First-principles data

Cu2Mg2SbSn (space group Pmn21), (100)-oriented surface, 8.7 Å slab by DFT (PBEsol) -> mean density of states in a window of roughly ±0.2 eV centred on EF 0.375 states/eV per atom
Pb4S2SeTe (space group P2/m), neutral Te-on-Se antisite, 32-atom cell by DFT (PBE) -> computed width of the largest electronic gap close to EF 0.365 eV, computed gap between the highest occupied and lowest unoccupied levels 0.365 eV
MnP-type GePd, (010)-oriented surface, 7.0 Å slab by DFT (PBEsol) -> computed E_gap 0.00 eV
2H-WS2 (space group P63/mmc), neutral S vacancy, under +2.4% of biaxial strain in the (0001) plane, 24-atom cell by hybrid DFT (HSE06) -> computed width of the largest electronic gap close to EF 0.674 eV, computed gap between the highest occupied and lowest unoccupied levels 0.674 eV; vs expt.: WS2 (layered van der Waals crystal, P63/mmc): band gap 1.4 eV (300 K, ionic liquid-gated ambipolar transistor transfer curves)
SSeW (space group R3m), atomically thin sheet, 2-layer by PBE+D3(BJ) -> cleavage energy Ecl 0.63 J m⁻²
AlO6Ti3 (space group R3), neutral titanium monovacancy (site 3 of 3), 40-atom simulation cell by GFN1-xTB (tight binding) -> mean density of states in a window of roughly ±0.4 eV centred on EF 0.173 states/eV per atom
CuIn4MgS8 (space group F-43m) by DFT (PBEsol) -> D_calc 4.472 g cm⁻³, mean nearest-neighbour (NN) spacing 2.435 Å, a 10.61 Å, mean separation ⟨d⟩ between copper and its 4 closest neighbors 2.318 Å, mean separation ⟨d⟩ between magnesium and its 4 closest neighbors 2.425 Å
Ge3Si (space group P63mc), (10-10)-oriented surface, 6.8 Å layer with hydrogen surface passivation by PBE+D3(BJ) -> conduction band minimum below the vacuum level 3.46 eV
TaTe8Zr3 (space group P2/m), atomically thin sheet, 1-layer by PBE+D3(BJ) -> formation energy from the elements -0.59 eV atom⁻¹
BNbSi2 (space group R3m), (11-20)-oriented surface, 7.8 Å slab by DFT (PBE) (remark: doubtful: it includes the strain energy of another functional's geometry) -> γ_surf 1.52 J m⁻²
monoclinic HfO2 (space group P21/c), (010)-oriented surface, 7.7 Å slab by DFT (PBEsol) -> ionization potential 3.72 eV
MoReS4 (space group Pmmn), atomically thin sheet, 4-layer by DFT (r2SCAN) -> mean density of states in a window of roughly ±0.2 eV centred on EF 0.435 states/eV per atom
Ti3Co3GeSi2 (space group P31m), neutral Ge-on-Si antisite, 27-atom cell, from the pure elements by DFT (r2SCAN) -> energy of formation 0.50 eV
zinc-blende AlAs (space group F-43m), (110) surface, 16.1 Å film by DFT (r2SCAN) -> computed E_gap 1.37 eV; vs expt.: bulk AlAs (F-43m): band gap 2.16 eV (298 K)
Pb2Rh (space group I4/mcm), (101)-oriented surface, 11.0 Å slab by DFT (PBEsol) -> vacuum work function 4.08 eV
rutile-type O2Si, (100)-oriented surface, 4.2 Å slab by DFT (PBEsol) -> mean nearest-neighbour (NN) spacing 1.697 Å, separation of the film's two opposite outermost atomic planes 3.852 Å, minimum atomic pair distance r_min 1.690 Å
MoSeTe (space group Pnma) by DFT (LDA) -> computed E_gap 0.00 eV
C2SiW (space group P63mc) by DFT (LDA) -> mean density of states in a window of roughly ±0.4 eV centred on EF 0.398 states/eV per atom
AsGaInSb (space group Pmm2), (010)-oriented surface, 19.8 Å slab by DFT (PBE) -> vacuum work function 4.44 eV
AlB2N3 (space group I-4m2), (100)-oriented surface, 4.1 Å slab by PW91 -> conduction band minimum below the vacuum level 5.19 eV
InSbTe3, atomically thin sheet by DFT (PBEsol) (remark: doubtful) -> conduction band minimum below the vacuum level 4.96 eV
AsCd2MgP (space group P3m1), (11-20)-oriented surface, 8.4 Å slab by revPBE -> ionization potential 4.35 eV
Ge3SSeTe (space group Cm), (010)-oriented surface, 6.0 Å slab by rev-vdW-DF2 (remark: doubtful: it includes the strain energy of another functional's geometry) -> γ_surf 0.48 J m⁻²
ClCrO (space group Pmmn) by rVV10 -> average electron effective mass 1.38 m₀